crystal, symmetry, system, method, result, expt.
TaPbSe2, P-6m2, pressurized to 2 GPa, PET-MAD-S 1.6 (machine-learned potential), volume per atom 24 A^3/atom, TaPbSe2 (P-6m2) at ambient pressure: volume = 23.96 Å³/atom (diffraction)
MnFeNi, Cm, -, PET-OMat-S (machine-learned potential), volume per atom 11 A^3/atom, -
Ti2TaMoSi4, Pmm2, -, GGA-PBE, average DOS within approximately ±0.2 eV of the Fermi level 0.438 states/eV per atom, -
β-quartz silica, -, -, GGA-PBEsol, relative energy E_rel (reference: P6322 structure) 4.64 meV per atom, -